{"formula": "Ca6ZrSe8", "sg": "Fm-3m, cubic", "case": "biaxially strained by -2.25% in the (001) plane, cell otherwise fixed", "xc": "HSE06", "computed band gap [eV]": 2.45}
{"formula": "Mg2LaHgP3", "sg": "P63/mmc", "case": "+1.2% uniaxial strain along [11-20]", "xc": "PBEsol", "computed band gap [eV]": 0.00}
{"formula": "ScAgSe2", "sg": "P2/m, monoclinic", "xc": "LDA", "computed band gap [eV]": 0.77}
{"formula": "V2Rh3", "sg": "Immm, orthorhombic", "case": "pressure: 16 GPa", "xc": "HSE06", "computed band gap [eV]": 0.00}
{"formula": "Mg2TiO4", "sg": "C2/m", "xc": "LDA", "computed band gap [eV]": 2.72}
{"formula": "LaAl", "sg": "Pm-3m, cubic", "case": "same cell size and shape as YAl", "xc": "HSE06", "computed band gap [eV]": 0.00, "experiment": "unstrained LaAl (Cmcm): band gap 0 eV (a metal, no gap)"}
{"formula": "V2Al3", "sg": "C2/m, monoclinic", "xc": "LDA", "computed band gap [eV]": 0.00}
{"formula": "Ba2MgS2Br2", "sg": "I4/mmm, tetragonal", "case": "ε_biax = -1% in the (100) plane", "xc": "LDA", "computed band gap [eV]": 2.28}
{"formula": "wurtzite zinc telluride", "case": "under +1.12% shear between [0001] and [1-100]", "xc": "GW (G0W0 from r²SCAN)", "computed band gap [eV]": 2.52, "experiment": "ZnTe (P63mc): band gap 2.3 eV (nanostructure, micro-photoluminescence of single nanowires at room temperature)"}
{"formula": "Sn4Te4SSe3", "sg": "Cm, monoclinic", "xc": "HISS", "computed band gap [eV]": 0.00}
{"formula": "TiNbCN", "sg": "I-4m2", "xc": "HSE06", "computed band gap [eV]": 0.00}
{"formula": "B4N3P", "sg": "Cm, monoclinic", "xc": "B1WC", "computed band gap [eV]": 1.79}
{"formula": "Sr2LaRu3O9", "sg": "P-3m1, trigonal", "xc": "HSE06", "remark": "doubtful", "computed band gap [eV]": 0.35}
{"formula": "HfTi3S8", "sg": "R-3m", "xc": "PBEsol", "computed band gap [eV]": 0.00}
{"formula": "magnesite (magnesium carbonate)", "case": "biaxially strained by +1.5% in the (0001) plane, cell otherwise fixed", "xc": "HSE06@PBE", "computed band gap [eV]": 7.20}
{"formula": "FeIn3", "sg": "P42/mnm, tetragonal", "xc": "HSE06", "computed band gap [eV]": 0.55}
{"formula": "Mg2PbGeAs4", "sg": "I-4", "xc": "M06-2X", "computed band gap [eV]": 2.94}
{"formula": "wurtzite zinc(II) selenide", "sg": "P63mc, hexagonal", "xc": "HISS", "computed band gap [eV]": 2.90, "experiment": "band gap 2.8 eV (wurtzite)"}
{"formula": "Mg2Pt", "sg": "C2/c, monoclinic", "xc": "HISS", "computed band gap [eV]": 0.00}
{"formula": "Pt2Ge", "sg": "I4/mmm, tetragonal", "xc": "HSE06", "computed band gap [eV]": 0.00}
{"formula": "Tl3Ga3SeS2Te3", "sg": "P1, triclinic", "case": "pressure: 2 GPa", "xc": "OFR2", "remark": "doubtful: so small a gap may close between the k-points", "computed band gap [eV]": 0.09}
{"formula": "CaTl2I4", "sg": "C2/m, monoclinic", "xc": "GW (G0W0 from r²SCAN)", "computed band gap [eV]": 3.93}
{"formula": "MgZn4O5", "sg": "I4/mmm, tetragonal", "case": "ε_biax = -0.75% in the (100) plane", "xc": "HSE06", "computed band gap [eV]": 3.07, "experiment": "Zn0.8Mg0.2O (alloy, wurtzite, P63mc): optical gap 3.75 eV (film, 300 K, nominal composition, Mg fraction 0.1725 by EDX, Tauc plot of absorption)"}
{"formula": "Cd2SnO4 (cadmium orthostannate)", "sg": "C2/m, monoclinic", "xc": "r²SCANh", "computed band gap [eV]": 1.81}